DFT results

Fe$_{3}$V(PO$_{4}$)$_{4}$ (space group #6)
functional: r2SCAN+U
shear modulus: 53.0 GPa
Young's modulus: 124 GPa
Poisson ratio: 0.17
density: 3.59 g/cm³
hydrostatic bulk modulus: 60.9 GPa
universal anisotropy index: 0.30

Ca2TiTaO6 (space group P21/m)
functional: r2SCAN+U
shear modulus: 91.1 GPa
Young's modulus: 232 GPa
Poisson ratio: 0.27
density: 5.64 g/cm³
hydrostatic bulk modulus: 169 GPa
universal anisotropy index: 0.19

hexagonal lanthanum oxide (space group #164)
functional: r2SCAN
shear modulus: 42.9 GPa
Young's modulus: 115 GPa
Poisson ratio: 0.34
density: 6.58 g/cm³
hydrostatic bulk modulus: 116 GPa
universal anisotropy index: 2.6
experiment: density 6.51 g/cm³ (hexagonal, X-ray), bulk modulus 113 GPa (powder, high-pressure equation of state)

CdMn$_{7}$O$_{12}$ (space group #204)
functional: r2SCAN+U
shear modulus: 74.6 GPa
Young's modulus: 200 GPa
Poisson ratio: 0.34
density: 5.68 g/cm³
hydrostatic bulk modulus: 204 GPa
universal anisotropy index: 0.09

MgAl$_{2}$Te$_{4}$ (space group #166)
functional: r2SCAN+rVV10
shear modulus: 16.2 GPa
Young's modulus: 41.0 GPa
Poisson ratio: 0.27
density: 4.51 g/cm³
hydrostatic bulk modulus: 27.5 GPa
universal anisotropy index: 1.0

CaIr$_{2}$B$_{2}$ (space group #70)
functional: r2SCAN
shear modulus: 64.6 GPa
Young's modulus: 174 GPa
Poisson ratio: 0.35
density: 10.1 g/cm³
hydrostatic bulk modulus: 187 GPa
universal anisotropy index: 1.6

AlRu$_{2}$O$_{6}$ (space group #150)
functional: r2SCAN
shear modulus: 134 GPa
Young's modulus: 340 GPa
Poisson ratio: 0.27
density: 6.11 g/cm³
hydrostatic bulk modulus: 244 GPa
universal anisotropy index: 0.58

Hf2IrB2 (space group P4/mbm)
functional: r2SCAN
shear modulus: 177 GPa
Young's modulus: 428 GPa
Poisson ratio: 0.21
density: 14.8 g/cm³
hydrostatic bulk modulus: 245 GPa
universal anisotropy index: 0.06

Mg$_{14}$SiSb (space group #187)
functional: r2SCAN
shear modulus: 19.6 GPa
Young's modulus: 51.2 GPa
Poisson ratio: 0.31
density: 2.34 g/cm³
hydrostatic bulk modulus: 44.4 GPa
universal anisotropy index: 0.42

Ca$_{2}$Cu$_{3}$AgAs$_{4}$ (space group #115)
functional: r2SCAN
shear modulus: 28.8 GPa
Young's modulus: 77.5 GPa
Poisson ratio: 0.35
density: 6.10 g/cm³
hydrostatic bulk modulus: 84.1 GPa
universal anisotropy index: 0.26

LaBiO$_{3}$ (space group #161)
functional: r2SCAN
shear modulus: 18.3 GPa
Young's modulus: 48.5 GPa
Poisson ratio: 0.32
density: 7.68 g/cm³
hydrostatic bulk modulus: 39.3 GPa
universal anisotropy index: 1.4

Mn$_{3}$O$_{2}$F$_{4}$ (space group #136)
functional: r2SCAN+U
shear modulus: 40.0 GPa
Young's modulus: 106 GPa
Poisson ratio: 0.33
density: 4.25 g/cm³
hydrostatic bulk modulus: 97.6 GPa
universal anisotropy index: 4.0

La$_{8}$IrIn$_{3}$ (space group #186)
functional: r2SCAN
shear modulus: 17.8 GPa
Young's modulus: 46.6 GPa
Poisson ratio: 0.31
density: 7.11 g/cm³
hydrostatic bulk modulus: 38.9 GPa
universal anisotropy index: 0.51

CaY$_{2}$Sc (space group #123)
functional: r2SCAN
shear modulus: 19.8 GPa
Young's modulus: 49.9 GPa
Poisson ratio: 0.26
density: 3.24 g/cm³
hydrostatic bulk modulus: 34.2 GPa
universal anisotropy index: 2.1

low-temperature triclinic iridium ditelluride
functional: r2SCAN+rVV10
shear modulus: 34.7 GPa
Young's modulus: 87.7 GPa
Poisson ratio: 0.26
density: 10.2 g/cm³
hydrostatic bulk modulus: 54.1 GPa
universal anisotropy index: 1.4
experiment: IrTe2 (P-3m1): density 10.3 g/cm³ (X-ray density), bulk modulus 126 GPa

BiInS2 (space group P21/m)
functional: r2SCAN+rVV10
shear modulus: 17.4 GPa
Young's modulus: 45.1 GPa
Poisson ratio: 0.30
density: 5.83 g/cm³
hydrostatic bulk modulus: 34.7 GPa
universal anisotropy index: 1.1